[PBE] ordered IrGe0.5Si0.5 (space group P21, monoclinic), (100) slab, film 9.7 angstroms in thickness: density of states within about 0.2 eV of the Fermi level = 0.400 states/eV per atom
[SevenNet-l3i5 (machine-learned potential)] NbZrHfAlO8 (space group I-4, tetragonal): elastic constant C11 = 352.6 GPa, elastic constant C12 = 184.7 GPa, elastic constant C13 = 113.0 GPa, elastic constant C33 = 299.9 GPa, elastic constant C44 = -11.88 GPa, highest zone-centre vibration of the computed cell = 772.7 cm⁻¹
[LDA] Ti2NbAl3 (space group P-3m1), (10-10) surface, 15.6 Å film: work function = 4.2 eV
[PBEsol] MnSb (space group P63/mmc, hexagonal), (11-20) slab, film 6.0 angstroms in thickness: net moment = 1.7 μB per atom
[PBE] IrWO5 (space group Amm2), neutral Ir-on-W antisite, 28-atom cell: density of states within about 0.4 eV of the Fermi level = 0.304 states/eV per atom
[HSE06@PBE] 4H-SnS2 (space group P63mc, hexagonal), 2D form, layer number N = 1: calculated band gap = 2.4 eV [measured: bulk SnS2 (4-layer polytype, P63mc): band gap 2.22 eV (optical absorption)]
[r2SCAN] Hf3CN2 (space group Immm, orthorhombic), (001) slab, film 4.8 angstroms in thickness: density of states within about 0.2 eV of the Fermi level = 0.470 states/eV per atom
[HSE06] BiLi3 (space group P63/mmc, hexagonal), (0001) slab, film 4.2 angstroms in thickness: calculated band gap = 1.3 eV [measured: bulk BiLi3 (Fm-3m): band gap 0.7 eV (thermal gap)]
[PBE] ZnGeN2 (space group R3m), (11-20) surface, 4.8 Å film: surface energy = 1.2 J/m²
[MACE-MPA-0 (machine-learned potential)] ZnBeO2 (space group I-42d, tetragonal): energy of formation = -2.2 eV per atom
[PBEsol] InGaO3 (space group R-3), neutral In interstitial, 40-atom cell: largest shift of a host atom = 0.525 Å
[PET-OMAD-S (machine-learned potential)] ordered Mg0.8Cd0.2S (space group I-4m2, tetragonal): energy of formation = -1.3 eV per atom
[PBE] α-cristobalite SiO2, (001) slab, film 8.8 angstroms in thickness: ionization potential = 8.1 eV [measured: SiO2 (amorphous): ionisation energy 9.4 eV]
[HSE06+D3(BJ)] Cd2Zn2Se3Te (space group Pmm2): calculated widest gap near the Fermi level = 1.361 eV, calculated gap between filled and empty levels = 1.361 eV
[LDA] Al2O3 (space group R-3), (11-20) surface, 7.2 Å film: calculated band gap = 3.4 eV [measured: bulk Al2O3 (sapphire, R-3c): band gap 9.25 eV]
[PET-OMat-S+D3(BJ) (machine-learned potential)] epsilon-GaTe (space group P-6m2), sheet, 2 layers: cleavage energy = 0.3 J/m²
[PBE] orthorhombic NiGe, (100) slab, film 13.3 angstroms in thickness: density of states within about 0.2 eV of the Fermi level = 0.495 states/eV per atom
[HSE06@PBE] ordered Ge0.5Si0.5O2 (space group I-4, tetragonal): calculated widest gap near the Fermi level = 6.707 eV, calculated gap between filled and empty levels = 6.707 eV
[PBE] ordered Sn0.5Ge0.5S0.5Se0.5 (space group R3m, rhombohedral), (11-20) slab, film 6.0 angstroms in thickness: electron affinity = 3.9 eV
[SCAN] AlN, Ge_Al defect in a sheet, 1/16 substitution (remark: doubtful: it includes the strain energy of another functional's geometry): substitution energy = 4.0 eV
[PBE] ordered Ga0.4Al0.6P0.6As0.4 (space group Cm, monoclinic), (010) slab, film 7.8 angstroms in thickness: electron affinity = 4.2 eV
[r2SCAN] ordered Zn0.5Cd0.5Al2Se4 (space group C2, monoclinic): density = 4.339 g/cm³, mean distance to the nearest neighbour = 2.419 Å, lattice constant a = 8.032 Å, lattice constant b = 10.87 Å, lattice constant c = 8.044 Å, β of the conventional cell = 90.04 °
[PBEsol] GeSc2Se2Te2 (space group Imm2, orthorhombic), (010) slab, film 5.7 angstroms in thickness: mean distance to the nearest neighbour = 2.655 Å, distance between the film's outermost nuclei = 3.244 Å, shortest distance between two atoms = 2.543 Å
[PBEsol] ordered ZrS1.5Se0.5, 2D form: lattice constant a = 3.653 Å, lattice constant b = 6.326 Å, mean distance to the nearest neighbour = 2.562 Å, height between the outermost atoms = 3.068 Å, mean distance from Se to its 3 nearest neighbours = 2.680 Å
[r2SCAN] SnZrS4 (space group Imma, orthorhombic), (110) slab, film 10.2 angstroms in thickness (remark: doubtful: it includes the strain energy of another functional's geometry): surface energy = 0.4 J/m²
[EAM (force field)] CsCl-type FeCo: volume = 11 Å³ per atom [measured: volume 11.66 Å³/atom (diffraction)]
[PBE+D3(BJ)] SnZrSe4 (space group C2/m, monoclinic): lowest optical phonon at the zone centre (negative if imaginary) = 30.68 cm⁻¹
[r²SCAN+D3(BJ)] YSbI6 (space group R3, rhombohedral), 2D form, layer count 2: cleavage energy = 0.2 J/m²
[PET-OMat-S+D3(BJ) (machine-learned potential)] BiSbTe3 (space group R-3m, rhombohedral): energy of formation = -0.2 eV per atom
[RPBE] GeO2 (space group P6422, hexagonal) (remark: doubtful: it includes the strain energy of another functional's geometry): energy of formation = -1.3 eV per atom [measured: GeO2 (phase not stated): formation enthalpy -1.855 eV/atom (298 K)]
[PBE+D3] AgP2 (space group P21/c, monoclinic), Ag_i^0 defect, P-rich environment, 24 atoms per supercell (remark: doubtful: it includes the strain energy of another functional's geometry): defect formation energy = 2.2 eV
[PET-MAD-S 1.6 (machine-learned potential)] NaCl, (001) slab, film 14.0 angstroms in thickness: surface energy = 0.2 J/m² [measured: surface energy 0.3 J/m² ((001) face, extrapolated to 0 K, cleavage or contact angle)]